NaKCl2 (space group R-3m) / PBE (remark: without LO-TO splitting) / highest-frequency Γ mode without LO–TO splitting 178 cm^-1
FeSi-type RuSi (space group P213) / PBEsol / calculated direct gap Eg,dir 0.317 eV; vs observed: band gap = 0.31 eV (activated resistivity)